DFT results

With GGA-PBEsol, we obtain for indium monophosphide (InP) (P4₂/mnm) a magnetic moment of 0.0 μB per atom.
Calculations on Ti₈Hf₅Se₁₂S₁₄ (P3̄m1) with r2SCAN+rVV10 (remark: the magnetic order is undecided) yield a magnetic moment of 0.0 μB per atom.
Calculations on bismuth arsenide (BiAs) (R3) with r2SCAN+D4 yield a magnetic moment of 0.0 μB per atom.
Calculations on Li2CuPO4 (Pmn21) with r²SCAN yield a magnetic moment of 0.0 μB per atom.
With r²SCAN, we obtain for Sc4Mg11Si (P-6m2) (remark: the magnetic order is undecided) a magnetic moment of 0.2 μB per atom.
Calculations on Si16C15N (Cm) with r2SCANh yield a magnetic moment of 0.0 μB per atom.
With r²SCAN, we obtain for NbRu₂O₆ (P4̄2₁m) a magnetic moment of 0.0 μB per atom.
With r²SCAN, we obtain for L21 GaHfNi₂ a magnetic moment of 0.0 μB per atom.
Calculations on IrSr₂LiO₆ (Cmc2₁) with r²SCAN yield a magnetic moment of 0.2 μB per atom.
Calculations on Ti3S (P4/nmm) with GGA-PBEsol yield a magnetic moment of 0.0 μB per atom.
With r²SCAN, we obtain for CdSr₂₃Si₈O₄₀ (P4) a magnetic moment of 0.0 μB per atom.
Calculations on TcIn₃₀MgSe₄₀S₈ (P1) with r2SCAN+rVV10 (remark: the magnetic order is undecided) yield a magnetic moment of 0.0 μB per atom.
Calculations on GdTaO4 (P21/c) with r²SCAN yield a magnetic moment of 0.0 μB per atom. In the lab, GdTaO4 (C2/c) shows a saturation moment per atom of 1.147 μB (powder, saturating magnetisation at 2 K and 9 T).
Calculations on Gd₈PbO₁₃ (R3̄m) with r²SCAN yield a magnetic moment of 0.0 μB per atom.
With r2SCAN+rVV10, we obtain for MoHg₆Mg₇Te₁₃I (R3) a magnetic moment of 0.0 μB per atom.
With r²SCAN, we obtain for SnTiF₆ (Fm3̄m) a magnetic moment of 0.0 μB per atom.
With HSE06+D3, we obtain for WSn₃Te₅ (Pc) a magnetic moment of 0.0 μB per atom.
With r2SCAN+rVV10, we obtain for ZrCuKSe₃ (Cmcm) a magnetic moment of 0.0 μB per atom.
With r²SCAN, we obtain for TiBeN₂ (Pnma) a magnetic moment of 0.0 μB per atom.
With PBE0, we obtain for zinc metatitanate (ZnTiO₃) (Imma) a magnetic moment of 0.0 μB per atom.
Calculations on BeBaH₄ (Pnma) with r²SCAN yield a magnetic moment of 0.0 μB per atom.
Calculations on In₂K₅SbTe₄S₄ (P4̄2m) with r2SCAN+rVV10 yield a magnetic moment of 0.0 μB per atom.
With r²SCAN, we obtain for diyttrium triselenide (Y₂Se₃) (Fddd) a magnetic moment of 0.0 μB per atom.
With r²SCAN, we obtain for Zn₄CuNi₃ (I4/mmm) a magnetic moment of 0.0 μB per atom.